| Compound | Space group | System | Method | Remark | Result | observed |
|---|---|---|---|---|---|---|
| Mo3WSe8 | Pmm2 | +1.5% biaxial strain in the (010) plane | PBE+D3(BJ) | - | distance from Se to its farthest first-shell neighbor 2.542 Å; out-of-plane strain ε⊥ for the (010) orientation -0.586 % | - |
| W3AlC2 | No. 194 | lattice parameters set to Ta3AlC2 values | DFT (PBE) | - | DOS within ~0.4 eV of EF 0.684 states/eV per atom | - |
| Mo2SSe3 | P3m1 | +3.6% uniaxial strain along [0001], other dimensions held | GFN1-xTB (tight binding) | doubtful: it relaxed to a cell whose proportions differ from the given one's by over 8% | hole eff. mass (directional harmonic avg.) 1.712 m₀; strain energy Es 4.724 meV per atom; tension-positive uniaxial stress 1.881 GPa | - |
| NaNbCl6 | - | sheet, +3% biaxial strain in its plane | r2SCAN+D3(BJ)-ATM | - | CBM depth below vacuum 5.4 eV | - |
| CrPdOSe | Pm | -0.8% uniaxial strain along [001] | DFT-LDA | - | distance from Pd to its farthest first-shell neighbor 2.030 Å; average lateral strain 0.429 % | - |
| Mn2GaAlGe2 | No. 99 | (110) in-plane biaxial strain of -2.4%, no out-of-plane cell relaxation | DFT (PBEsol) | - | density of states at the Fermi level 0.693 states/eV per atom; DOS spin polarization near EF -72.12 %; highest spin magnetic moment among all atomic sites 1.616 μ_B; average in-plane normal stress (+ tensile, − compressive) -9.348 GPa | - |
| CSiO4 | F-43m | - | r2SCAN meta-GGA | - | ν_VRH 0.324; polycrystalline longitudinal sound velocity 11.65 km s⁻¹; isotropic aggregate VS 5.951 km s⁻¹; ΘD (elastic) 838.8 K | - |
| Ru3Co | No. 25 | - | DFT (PBEsol) | - | DOS within ~0.2 eV of EF 1.023 states/eV per atom; average Fermi velocity 3.796 10⁵ m/s; DOS spin polarization near EF 2.40 %; highest spin magnetic moment among all atomic sites 0.376 μ_B; unscreened plasma energy averaged over polarisation directions 6.328 eV; direction-averaged ρλ 5.773 10⁻¹⁶ Ω m² | - |
| moncheite (PtTe2) | - | under biaxial strain of -1% in the (10-10) plane | PBE+D3(BJ) | - | average volume per atom 24 Å³ per atom | unstrained PtTe2 (P-3m1): volume = 24.43 Å³/atom (diffraction) |
| SnSi2O6 | No. 21 | - | r2SCAN meta-GGA | doubtful: it includes the strain energy of another functional's geometry | ΔEf -2.5 eV/atom | - |
| Bi2WO6 | Aea2 | +0.8% uniaxial strain along [001] | SevenNet-0 (machine-learned potential) | - | average volume per atom 15 Å³ per atom | unstrained Bi2WO6 (Pca21): volume = 13.55 Å³/atom (diffraction) |
| In4PSb3 | No. 156 | lattice parameters set to In4AsSb3 values | DFT (PBEsol) | - | DOS within ~0.2 eV of EF 0.058 states/eV per atom | - |